| Formula | Space group | System | experiment | Functional | Remark | Result |
|---|---|---|---|---|---|---|
| TiSn2Se6 | C2/m | - | - | rVV10 | - | lowest ω<sub>opt</sub>(Γ) (< 0 if imaginary) -92.50 1/cm |
| rock-salt PbSe | Fm-3m | +1.5% shear strain between [110] and [001] | - | hybrid DFT (HSE06) | - | mean nearest-neighbour (NN) spacing 3.086 Å; minimum first-shell distance around Se 3.086 Å; largest Se–ligand distance in the first coordination shell 3.086 Å |
| HfTaNbAl<sub>9</sub> | No. 42 | - | - | MACE-MPA-0 (machine-learned potential) | - | modulus of rigidity (Hill average) 106.3 GPa; VRH Young's modulus 256.3 GPa; Poisson's ratio (Voigt–Reuss–Hill average) 0.206; aggregate compressional wave velocity V<sub>P</sub> 6.863 km s⁻¹; polycrystalline transverse sound velocity 4.177 km s⁻¹; Debye temperature from elastic wave velocities 547.5 K |
| InBSb<sub>2</sub> | No. 115 | - | - | PET-OMat-S (machine-learned potential) | without LO-TO splitting | maximum zone-center phonon frequency (no LO-TO splitting) 483 1/cm |
| CsAg2F3 | Immm | - | - | hybrid DFT (HSE06) | - | theoretical lowest direct band-gap energy E<sub>dir</sub> 3.274 eV |
| Cs<sub>2</sub>CoF<sub>6</sub> | No. 225 | - | volume 19.68 Å³/atom (diffraction) | DFT (r2SCAN) | doubtful: the run may have ended in a false, metastable or unconverged electronic or spin state | mean atomic volume 19.9 Å^3/atom |
| Li<sub>2</sub>SrPbAs<sub>2</sub> | No. 164 | - | - | HSE06+BSE | - | optical transition energy (median) 2.400 eV |
| Ti<sub>2</sub>RhPtGa<sub>2</sub> | No. 187 | - | - | DFT (PBEsol) | - | intrinsic resistivity at 300 K 27.3 μΩ cm |
| LaRuSn<sub>3</sub> | No. 107 | - | - | DFT (r2SCAN) | - | density of electronic states g(E) within roughly 0.2 eV on either side of the Fermi level 0.401 states/eV per atom; direction-averaged Drude plasma frequency 3.530 eV; bare in-plane plasma frequency ω<sub>p</sub>,ab 3.013 eV; c-axis Drude plasma frequency 4.385 eV; ρ × λ (directional average) 22.52 10⁻¹⁶ Ω m²; (ρλ)_ab 29.50 10⁻¹⁶ Ω m² |
| Nb<sub>2</sub>MoPd | No. 123 | - | - | DFT (PBEsol) | - | heat of formation -0.16 eV atom⁻¹ |
| CsRbPtH<sub>2</sub> | No. 160 | - | - | hybrid DFT (HSE06) | - | mean atomic volume 30.9 Å^3/atom |
| RbNaTiO<sub>3</sub> | No. 63 | - | - | DFT-LDA | - | conduction-band effective mass 1.42 mₑ |
| Zr<sub>2</sub>W<sub>2</sub>C<sub>3</sub> | No. 44 | - | - | hybrid DFT (HSE06) | - | density of electronic states g(E) within roughly 0.2 eV on either side of the Fermi level 0.354 states/eV per atom |
| Mo<sub>2</sub>PtNi | No. 25 | same cell size and shape as Mo<sub>2</sub>PtAg | - | DFT (r2SCAN) | - | mean nearest-neighbour (NN) spacing 2.726 Å; average nearest-neighbor distance at the 12-coordinate Ni site 2.795 Å |
| LiCd<sub>2</sub>AlSe<sub>4</sub> | No. 82 | - | - | SevenNet-l3i5 (machine-learned potential) | - | modulus of rigidity (Hill average) 14.35 GPa; VRH Young's modulus 38.13 GPa; c<sub>11</sub> 48.96 GPa; c<sub>12</sub> 32.14 GPa; c<sub>13</sub> 30.50 GPa; c<sub>33</sub> 49.39 GPa |
| WAl | No. 129 | - | - | sX-LDA | - | density of electronic states g(E) within roughly 0.2 eV on either side of the Fermi level 0.361 states/eV per atom; Fermi velocity averaged over the Fermi surface 5.938 10⁵ m/s |
| NiAu3 | I4/mmm | - | - | DFT-LDA | - | density of electronic states g(E) within roughly 0.2 eV on either side of the Fermi level 0.522 states/eV per atom; Fermi velocity averaged over the Fermi surface 6.026 10⁵ m/s |
| Al<sub>3</sub>Au<sub>4</sub>Sn | No. 229 | - | - | PET-OMat-S (machine-learned potential) | without LO-TO splitting | maximum zone-center phonon frequency (no LO-TO splitting) 174 1/cm |
| InGa<sub>5</sub>As<sub>3</sub>Sb<sub>3</sub> | No. 156 | - | - | hybrid DFT (HSE06) | - | theoretical band gap 0.22 eV |
| Au<sub>3</sub>TaSe<sub>4</sub> | No. 215 | - | - | DFT-LDA | without LO-TO splitting | maximum zone-center phonon frequency (no LO-TO splitting) 237 1/cm |
| rock-salt ZrO | No. 225 | - | - | DFT (PBEsol) | without LO-TO splitting | maximum zone-center phonon frequency (no LO-TO splitting) 404 1/cm |
| In<sub>3</sub>Se<sub>2</sub>S<sub>2</sub> | No. 12 | -1.5% (001) biaxial strain | - | hybrid DFT (HSE06) | - | theoretical band gap 0.00 eV |
| Cs<sub>2</sub>TeCl<sub>4</sub>I<sub>2</sub> | No. 139 | - | - | hybrid DFT (HSE06) | - | theoretical lowest direct band-gap energy E<sub>dir</sub> 2.598 eV |
| TiVMoCo | Imm2 | - | - | vdW-DF2 | - | theoretical band gap 0.00 eV |